DFT results

With r2SCAN meta-GGA, we obtain for DyNaS2 [R-3m] a phonon free energy Fph(50 K) of 33 meV/atom, a phonon free energy Fph(100 K) of 29 meV/atom, a phonon free energy Fph(200 K) of 12 meV/atom, a phonon free energy Fph(298 K) of -16 meV/atom, a phonon free energy Fph(600 K) of -145 meV/atom and a phonon free energy Fph(1000 K) of -376 meV/atom.

With r2SCAN+U, we obtain for CrO5Sb [C2/c] a highest lattice vibrational frequency of 943 cm^-1, a highest zone-center longitudinal optical phonon frequency of 936 cm^-1, an average phonon frequency ⟨ω⟩ of 409 cm^-1, a first-moment Debye temperature of 786 K, a largest gap in the vibrational density of states (VDOS) of 158 cm^-1 and an energy of zero-point lattice vibrations of 76.2 meV/atom.

With r2SCAN+rVV10, we obtain for BiSb3Te6 [R3m] a phonon free energy Fph(50 K) of 15 meV/atom, a phonon free energy Fph(100 K) of 6 meV/atom, a phonon free energy Fph(200 K) of -27 meV/atom, a phonon free energy Fph(298 K) of -72 meV/atom, a phonon free energy Fph(600 K) of -254 meV/atom and a phonon free energy Fph(1000 K) of -555 meV/atom.

Calculations on conduction-band electrons in Ca2N6Si2Sr3 [C2/c] with r2SCAN + SOC yield a thermoelectric power (TEP) at 900 K with doping of 1e+18 per cubic centimetre of -542 μV K⁻¹, a thermoelectric power (TEP) at 900 K with doping of 1e+19 per cubic centimetre of -345 μV K⁻¹, a thermoelectric power (TEP) at 900 K with doping of 1e+20 per cubic centimetre of -163 μV K⁻¹ and a thermoelectric power (TEP) at 900 K with doping of 1e+21 per cubic centimetre of -58 μV K⁻¹.

With r2SCAN and HSE06, we obtain for Cu2Ge4O13Sc2 [P21/m] an electronic dielectric constant of 3.34, a vibrational part of the static dielectric constant of 5.00, a refractive index n of 1.83, a linear birefringence of 0.100, an electronic zero-frequency reflectivity R(0) of 0.085 and an electronic dipole polarizability of 27.5 Å³ per formula unit.

With r2SCAN + SOC, we obtain for holes in Ca(OH)2 [P-3m1] a thermoelectric power (TEP) at 600 K with doping of 1e+18 per cubic centimetre of 796 μV K⁻¹, a thermoelectric power (TEP) at 600 K with doping of 1e+19 per cubic centimetre of 598 μV K⁻¹, a thermoelectric power (TEP) at 600 K with doping of 1e+20 per cubic centimetre of 400 μV K⁻¹ and a thermoelectric power (TEP) at 600 K with doping of 1e+21 per cubic centimetre of 213 μV K⁻¹.

With r2SCAN meta-GGA, we obtain for GaMgNO [Pca21] a computed electronic band gap of 2.64 eV.

Calculations on Cu2HgS3SeSn [Cm] with r2SCAN meta-GGA yield an average volume per atom of 22.1 Å3/atom.

Calculations on CuO3Ti [P-1] with r2SCAN meta-GGA (remark: without LO-TO splitting) yield an ω_max(Γ) of 734 cm^-1.

With HSE06 + SOC, we obtain for conduction-band electrons in BaO6TaV [P3] (remark: The electrons are so heavy that they may hop rather than move in bands, which the calculation assumes) a thermoelectric power (TEP) at 600 K with doping of 1e+18 per cubic centimetre of -850 μV K⁻¹, a thermoelectric power (TEP) at 600 K with doping of 1e+19 per cubic centimetre of -652 μV K⁻¹, a thermoelectric power (TEP) at 600 K with doping of 1e+20 per cubic centimetre of -453 μV K⁻¹ and a thermoelectric power (TEP) at 600 K with doping of 1e+21 per cubic centimetre of -256 μV K⁻¹.

With r2SCAN meta-GGA, we obtain for Ca3Ga2N4 [C2/m] an average phonon frequency of the Ca atoms of 228 cm^-1, an average phonon frequency of the Ga atoms of 214 cm^-1 and an average phonon frequency of the N atoms of 449 cm^-1.

With r2SCAN meta-GGA, we obtain for PbErCuSe3 [Pnma] a highest lattice vibrational frequency of 203 cm^-1, an average phonon frequency ⟨ω⟩ of 110 cm^-1, a first-moment Debye temperature of 212 K, a largest gap in the vibrational density of states (VDOS) of 0 cm^-1, an energy of zero-point lattice vibrations of 20.5 meV/atom and a constant-volume specific heat capacity at 298 K of 0.216 J/(g K).

With r2SCAN+rVV10, we obtain for GeTe [Pmmn] (remark: has imaginary modes; without LO-TO splitting) an ω_max(Γ) of 109 cm^-1. Experimentally, GeTe (R3m) has a highest zone-centre phonon of 123 cm⁻¹ (Raman).

With r2SCAN meta-GGA, we obtain for ordered Ba0.5Sr0.5ZrO3 [Cmmm] (remark: has imaginary modes) a min. phonon freq. (imag. as negative) of -107 cm^-1 and a highest lattice vibrational frequency of 807 cm^-1.

With r2SCAN meta-GGA, we obtain for La2O5Pt2 [P42/m] (at 300 K) an intragrain lattice thermal conductivity along a for a grain size of 100 nm of 4.0 W/m·K, a κL along b in a single 100 nm grain of 4.0 W/m·K and a lattice contribution to the thermal conductivity along c within one grain of size 100 nm of 7.5 W/m·K.

Calculations on free holes in F8O2V2Zn [P-1] with r2SCAN + SOC (remark: The holes are so heavy that they may hop rather than move in bands, which the calculation assumes) yield a thermoelectric power (TEP) at 300 K with doping of 1e+18 per cubic centimetre of 762 μV K⁻¹, a thermoelectric power (TEP) at 300 K with doping of 1e+19 per cubic centimetre of 564 μV K⁻¹, a thermoelectric power (TEP) at 300 K with doping of 1e+20 per cubic centimetre of 366 μV K⁻¹ and a thermoelectric power (TEP) at 300 K with doping of 1e+21 per cubic centimetre of 174 μV K⁻¹.